DFT results

rutile lead(IV) oxide, under uniaxial strain of -2% in the [001] direction by SevenNet-l3i5 (machine-learned potential) -> volume 14.6 Å³ per atom [lab value: unstrained PbO2 (P42/mnm): volume = 13.87 Å³/atom (diffraction)]
SnSi5C6 in R3, -1.5% uniaxial strain along [1-100] by GFN1-xTB (tight binding) -> elastic strain energy 2.654 meV per atom, applied uniaxial stress (σ > 0 for tension) -4.926 GPa
CoFe in R-3m by PBE -> magnetic moment per atom 2.04 μ_B/atom [lab value: CoFe (Pm-3m): saturation moment per atom = 2.5 μB (0 K)]
aluminum nitride in P63/mmc, #194, under uniaxial strain of +1.5% in the [11-20] direction by PBEsol -> volume 8.6 Å³ per atom [lab value: unstrained AlN (P63mc): volume = 10.43 Å³/atom (diffraction)]
TiSSe in P3m1, #156, at the lattice parameters of ZrSSe by HSE06 -> calculated minimum direct energy gap 0.977 eV
BiAu2Cl in R3m, #160 by PBEsol -> electronic density of states near the Fermi level (within about 0.2 eV) 0.310 states/eV per atom, average band velocity magnitude at E_F 5.646 10⁵ m/s
L12 Ni3Ge by SCAN (remark: doubtful) -> electronic density of states near the Fermi level (within about 0.2 eV) 0.493 states/eV per atom
VSSe in P3m1, #156 by PBE+D3(BJ) (remark: doubtful) -> magnetic moment per atom 0.16 μ_B/atom
WMo3Te8 in P-6m2 by rVV10 -> a 3.598 Å, length of lattice vector c 28.47 Å, density ρ 7.765 g/cm^3, mean nearest-neighbour distance 2.766 Å
HfVW in Imma by LDA -> electronic density of states near the Fermi level (within about 0.2 eV) 1.202 states/eV per atom
ScMg4RbAs4 in P2/m, #10, (001) in-plane biaxial strain of +1% by PBEsol -> direction-averaged hole mass m_h (harmonic mean) 0.208 m₀, elastic strain energy 1.373 meV per atom, average in-plane normal stress (+ tensile, − compressive) 0.957 GPa
In4GaP2As3 in Imm2 by PBE -> calculated VBM–CBM gap 0.00 eV
Hf2PbBaO6 in Amm2, #38 by PBEsol+U -> calculated minimum direct energy gap 3.775 eV
gallium(III) phosphide by PBE+D3 -> bulk modulus 82 GPa [lab value: bulk modulus = 89 GPa (cubic)]
NiFeO2 in P3m1, #156 by PBE -> enthalpy of formation -0.67 eV atom⁻¹
Ti11Cr2In3 in Pmm2 by PBE -> a 4.699 Å, b lattice parameter 6.064 Å, length of lattice vector c 9.796 Å
Zn3Mg2O5 in Imm2, #44, under uniaxial strain of +2% in the [100] direction by PBEsol -> conduction-band effective mass 0.23 m₀
sodium peroxide in Immm, #71 by HSE06@PBE -> calculated minimum direct energy gap 4.083 eV
ZnCa3O4 in P-6m2, #187 by rSCAN -> calculated minimum direct energy gap 2.794 eV
HfTiO4 in P-4m2, on the lattice of HfZrO4 by PBE -> calculated VBM–CBM gap 2.03 eV [lab value: HfTiO4 (orthorhombic, Pbcn): optical gap = 3.42 eV (film, annealed, indirect allowed transition, XPS Hf:Ti 0.38:0.62, optical absorption)]
GaIn3P3As in Pmm2, #25, (001) in-plane biaxial strain of +2.4% by PBEsol -> longest In–neighbour distance in the first coordination sphere 2.626 Å, ε_zz (z normal to the (001) plane) -2.631 %
In4SSeTe4 in C2/m by PBE+D3(BJ) -> mean In-site bond distance (CN = 6) 2.910 Å
AlGaInSb3 in Cm, #8 by PBE (remark: doubtful: it includes the strain energy of another functional's geometry) -> enthalpy of formation -0.15 eV atom⁻¹
Co5Pt2Cu in P3m1, +1.5% biaxial strain in the (0001) plane by EAM (force field) -> elastic strain energy 4.697 meV per atom, average in-plane normal stress (+ tensile, − compressive) 4.101 GPa
Ni3Co3FeMn in P-4m2, #115, (001) in-plane biaxial strain of +2% by PBEsol -> magnetic moment per atom 1.48 μ_B/atom
MnTa2O7 in Cm by PBE+U -> largest local magnetic moment (spin contribution) 3.280 Bohr magnetons
cubic TaBiBa2O6 in Fm-3m, #225, under uniaxial strain of -1.5% in the [001] direction by PBE (remark: without LO-TO splitting) -> ω_max(Γ) 790 cm⁻¹
Hf4SO7 in P1, #1, under uniaxial strain of -1% in the [010] direction by SevenNet-l3i5 (machine-learned potential) -> volume 12.1 Å³ per atom
CdSe2O5 in C2/c by mBJ -> calculated VBM–CBM gap 4.23 eV
α-sodium aluminum hydride, (001) in-plane biaxial strain of -1.5% by PET-OMAD-S (machine-learned potential) -> volume 10.8 Å³ per atom [lab value: unstrained NaAlH4 (I41/a): volume = 11.92 Å³/atom (diffraction)]
magnesium metaphosphate in P42/mnm, #136 by MACE-MPA-0 (machine-learned potential) -> bulk modulus 230 GPa
V4P in Pm-3m, #221 by PBEsol (remark: doubtful) -> volume 15.2 Å³ per atom